Simulation summary

Formula  Space group  System  observed  Theory  Remark  net spin moment [Bohr magnetons per atom]
LaCo2Si  R-3m  using the LaPt2Si cell parameters  -  DFT (PBEsol)  -  0.10
Co7GeSi  P3m1  under an applied pressure of 3 GPa  -  DFT (PBE)  -  0.96
layered Li2MnO3  C2/m  +3% biaxial strain in the (001) plane  -  mBJ  -  0.00
YFe2B2  I4/mmm  (100)-plane biaxial strain: -4.5%  -  DFT (LDA)  -  0.27
VMnFe4  P63mc  -  -  DFT (PBE)  doubtful  1.28
NiFe  Pm-3m  -  NiFe (alloy, Fm-3m): saturation moment per atom = 1.64 μB (magnetic induction)  DFT (r2SCAN)  -  1.89
Fe2ZnHgSb4  P-3m1  -  -  DFT (PBEsol)  -  0.28
ZrRuN2  P4/mmm  -  -  PW91  -  0.11